With HSE06@PBE, we obtain for CdGe2I6 in P-3m1 (applied [11-20]–[1-100] shear of +1.5%) a theoretical direct gap Eg,dir of 2.745 eV.
With GGA-PBEsol, we obtain for Mg2CdZnTe4 in P3m1 a theoretical direct gap Eg,dir of 1.116 eV.
With GGA-PBEsol, we obtain for strontium aluminum titanium oxide (SrAl2TiO6) in P4/mmm (constrained to the SrAl2ZrO6 lattice) a theoretical direct gap Eg,dir of 0.859 eV.
With HSE06@PBE, we obtain for lithium gallium aluminum oxide (Li2GaAlO4) in C2/m (under biaxial strain of +3% in the (010) plane) a theoretical direct gap Eg,dir of 6.322 eV.
With HSE, we obtain for hafnium zirconium titanium oxide (HfZr2TiO8) in C222 a theoretical direct gap Eg,dir of 4.628 eV.
With HSEsol, we obtain for KCl in Fm-3m (on the lattice of RbCl) a theoretical direct gap Eg,dir of 5.803 eV. Experiment gives unstrained KCl (rock-salt, Fm-3m) a band gap of 8.5 eV (approximate).
With DFT-LDA, we obtain for WMoS2Se2 in P-6m2 a theoretical direct gap Eg,dir of 1.233 eV. Experimentally, WMoS2Se2 (alloy, P63/mmc) has an optical gap of 1.74 eV (nanostructure, UV-Vis absorbance).
Calculations on AlB3P4 in P-43m (+3% [111] uniaxial strain) with HSE yield a theoretical direct gap Eg,dir of 1.404 eV.